First-principles data

Crystal	Symmetry	System	Method	Calculated bandgap energy [eV]	experiment
F₃MgTl fluoroperovskite	-	-	hybrid DFT (HSE06)	5.25	-
SiGe	R-3m	-0.75% biaxial strain in the (0001) plane	hybrid DFT (HSE06)	0.92	Si0.5Ge0.5 (alloy, amorphous): optical gap = 1.45 eV (film, hydrogenated a-Si,Ge:H, about 50 at.% Ge, glow discharge, Tauc plot)
hexagonal diamond silicon	-	-	CAM-B3LYP	3.76	band gap = 1.2 eV (4-layer polytype, optical transmission)
Al₃As₂Sb	Pmn2₁	-	PBEsol+D3(BJ)	0.65	-
half-Heusler ScPdSb	F-43m	-	vdW-DF-C09	0.27	band gap = 0.23 eV
Cd₃S₂Te₄Zn₃	Cm	-	hybrid DFT (HSE06)	1.02	-
Al₂AuCuSe₄	I-4	-	r2SCAN+D3(BJ)	1.13	-
LaRbSe₂	R-3m	-	DFT (PBEsol)	2.16	-
PbSeSnTe	P6₃mc	-	M06-SX	0.83	-
Ni3PdIn8	Pm-3m	-	DFT (r2SCAN)	0.00	-
Cl₃MgRb	Pm-3m	-	hybrid DFT (HSE06)	5.63	-
Ba₂Cl₂FH	P-4m2	-	DFT (LDA)	3.61	-